DFT results

According to hybrid DFT (HSE06), MgAl2Se4 spinel has an atomic volume of 22 Å^3/atom.
At the DFT (r2SCAN) level, ZnAsP (Pna2_1, no. 33) shows an atomic volume of 21 Å^3/atom.
According to DFT (r2SCAN), SrC4O4 (I-4m2) has an atomic volume of 14 Å^3/atom.
According to DFT-PBE, ReGa3 (Cmmm) has an atomic volume of 19 Å^3/atom.
According to DFT-PBE, CsPd2AuTe4 (Cmmm, no. 65) has an atomic volume of 40 Å^3/atom.
At the r2SCAN+rVV10 level, BaAg2O2 (P-3m1, no. 164) shows an atomic volume of 17 Å^3/atom.
Measurements on KTlO (C2/m) find a volume of 23.41 Å³/atom (diffraction). According to r2SCAN+rVV10, KTlO (C2/m, no. 12) has an atomic volume of 23 Å^3/atom.
At the r2SCAN+rVV10 level, Cs3PdF5 (Pnma, no. 62) shows an atomic volume of 24 Å^3/atom.